DFT (PBEsol) run on NbCrS4 (No. 65), +2% uniaxial strain parallel to [001] finished: calculated Eg = 0.00 eV
HSE06+D3(BJ) run on TiSiC2 (P3m1), +1% biaxial strain in the (0001) plane finished: calculated Eg = 1.96 eV
B3LYP run on Hf2GeSiO8 (No. 119), in the unit cell of Hf2SnSiO8 finished: calculated Eg = 6.44 eV
GW (G0W0 from LDA) run on cubic perovskite TiCaO3 finished: calculated Eg = 3.47 eV [observed: TiCaO3 (orthorhombic perovskite, Pnma): band gap 3.46 eV]
HSE06 hybrid DFT run on Ge3TiO8 (C2/m) finished: calculated Eg = 3.59 eV
HSE06 hybrid DFT run on SnGeSi4 (No. 156), [1-100] axis strained by +1.5%, remaining dimensions unchanged finished: calculated Eg = 0.71 eV
RPBE run on SnNbSe4, 2D slab, in the unit cell of NbSnS4 finished: calculated Eg = 0.00 eV
GW (G0W0 from PBE) run on 1T-HfSe2 (P-3m1) finished: calculated Eg = 0.95 eV [observed: band gap 1.13 eV]
HSE06@PBE run on post-perovskite MgGeO3 (No. 63) finished: calculated Eg = 4.52 eV [observed: MgGeO3 (Pbca): optical gap 5.68 eV (polycrystal, 295 K, diffuse reflectance)]
DFT-LDA run on ZnMgTe2 (No. 156), (0001) biaxial strain, ε∥ = +2.4%, ε⊥ = 0 finished: calculated Eg = 1.30 eV
DFT-LDA run on AgCs2SbCl6 double perovskite (No. 225), +2% biaxial strain parallel to (110) finished: calculated Eg = 0.93 eV
LDA (VWN) run on fluorite-type TbH2, -1.5% biaxial strain parallel to (111) (remark: not the ground state) finished: calculated Eg = 0.00 eV
DFT (PBE) run on TiSSe, 2D slab, in the unit cell of SnSSe finished: calculated Eg = 0.38 eV
DFT (PBE) run on Ta3Mo2CrN6 (P3m1), +0.5% biaxial strain in the (0001) plane finished: calculated Eg = 0.00 eV
HSE06@PBE run on alpha-AlLiO2, +1% biaxial strain parallel to (11-20) finished: calculated Eg = 8.53 eV
HSE03 run on MnRuLa2O6 (No. 225) finished: calculated Eg = 0.00 eV
HSE06 hybrid DFT run on HfGeSi2N4O2 (P1) finished: calculated Eg = 4.95 eV
LAK run on AlAgNiMn (No. 99) finished: calculated Eg = 0.00 eV
revPBE+D3(BJ) run on AgH4AsO4 (P2/m) finished: calculated Eg = 1.03 eV
DFT (PBEsol) run on NiHfSi2 (No. 31), +2.25% biaxial strain parallel to (001) finished: calculated Eg = 0.00 eV
rev-vdW-DF2+U run on ZnSiO3 (No. 44) finished: calculated Eg = 2.89 eV
HSEsol run on BiOBr (No. 62), +1.5% biaxial strain parallel to (001) finished: calculated Eg = 3.60 eV [observed: unstrained BiOBr (P4/nmm): band gap 2.65 eV (powder, diffuse-reflectance absorption edge)]
WC run on L10 NiZn (P4/mmm), +3% biaxial strain in the (001) plane, other dimensions held finished: calculated Eg = 0.00 eV
DFT (PBE) run on GaAl3N4 (No. 156) finished: calculated Eg = 3.13 eV [observed: Al0.75Ga0.25N (alloy, wurtzite, P63mc): band gap 5.25 eV (film, 300 K, deep-UV photoluminescence)]